DFT results

crystal; symmetry; case; theory; remark; highest zone-center phonon [cm-1]; measured
NbTi3N4; Pm-3m, No. 221; -; GFN1-xTB (tight binding); without LO-TO splitting; 496; -
Ga2AlP2As; I-4m2, No. 119; -; GGA-PBEsol; without LO-TO splitting; 430; -
cubic plumbous fluoride; -; 15 GPa; PET-OMAD-S (machine-learned potential); without LO-TO splitting; 316; PbF2 (Fm-3m) at ambient pressure: highest zone-centre phonon 257 cm⁻¹ (300 K, Raman scattering)
L10 CuAu; -; -; PET-OMAD-S (machine-learned potential); without LO-TO splitting; 198; -
half-Heusler BiCuMg; -; -; DFT-LDA; without LO-TO splitting; 200; -
BeHgS2; P-4m2; -; DFT-LDA; without LO-TO splitting; 543; -
AlCuRh2; P4/mmm, No. 123; -; PET-OMAD-S (machine-learned potential); without LO-TO splitting; 311; -
yttrium monoarsenide; Fm-3m, No. 225; cell parameters taken from YSb; PET-OMat-S (machine-learned potential); without LO-TO splitting; 99; -
AlGa3P4; P3m1, No. 156; -; GGA-PBEsol; without LO-TO splitting; 443; -
TiSiCN; P4/mmm, No. 123; -; GGA-PBEsol; without LO-TO splitting; 634; -
AlRu2Mo; Fm-3m, No. 225; -; GGA-PBEsol; without LO-TO splitting; 318; -
layered α-lithium aluminium oxide; -; -4.5% uniaxial strain parallel to [0001]; rigid-ion Morse (force field); without LO-TO splitting; 878; -
InScYN3; I4mm, No. 107; -; PET-MAD-S 1.6 (machine-learned potential); without LO-TO splitting; 587; -
rock-salt columbium carbide; Fm-3m, No. 225; -; GGA-PBEsol; without LO-TO splitting; 543; zone-centre TO phonon 17 THz, or 567 cm⁻¹ (zone-centre optical mode, TO and LO not distinguished)
antifluorite Mg2Sn; Fm-3m; at 1 GPa; r²SCAN; without LO-TO splitting; 232; Mg2Sn (antifluorite, Fm-3m) at ambient pressure: highest zone-centre phonon 221 cm⁻¹ (ceramic, 300 K, Raman spectroscopy)
carborundum; P-6m2, No. 187; -1.5% equibiaxial strain in (0001); rev-vdW-DF2; without LO-TO splitting; 1057; unstrained SiC (3C (zinc blende), F-43m): highest zone-centre phonon 797.5 cm⁻¹ (292 K, FTIR reflectance)
TaW2N3; P-62m; -; r²SCAN; without LO-TO splitting; 591; -
α-Sn; Fd-3m; -; MACE-MPA-0 (machine-learned potential); without LO-TO splitting; 158; Sn (diamond cubic (alpha-Sn), Fd-3m): highest zone-centre phonon 198 cm⁻¹ (film, 300 K, Raman spectroscopy)
NaCl-type barium monosulfide; -; -; GGA-PBEsol; without LO-TO splitting; 147; highest zone-centre phonon 150 cm⁻¹ (infrared reflection TO mode)
hexagonal close-packed rhenium; -; 2 GPa; GGA-PBE; without LO-TO splitting; 113; -
antiperovskite InSc3B; -; -; GGA-PBEsol; without LO-TO splitting; 458; -
CuAu-ordered GaAlAs2; P-4m2; -; PET-OMat-S (machine-learned potential); without LO-TO splitting; 358; -
NbTa3C4; Cmmm, No. 65; -; SevenNet-l3i5 (machine-learned potential); without LO-TO splitting; 638; -
wurtzite indium monoantimonide; -; Cmc21 symmetry before relaxation; PET-OMAD-S (machine-learned potential); without LO-TO splitting; 174; InSb (zincblende, F-43m): highest zone-centre phonon 179.6 cm⁻¹ (300 K, polarized micro-Raman)